CaZnSiO4 in Pnma (ion: Mn2+) was studied in a hybrid's calculation of manganese's light (HSE06 ΔSCF on r2SCAN+U's structure, scaled to measurement), where its energy of Mn²⁺'s emission equals 1.75 eV.
calcium lead vanadium oxide (CaPbV2O8) in I-4m2 was studied in r2SCAN, where its energy of formation equals -2.28 eV per atom.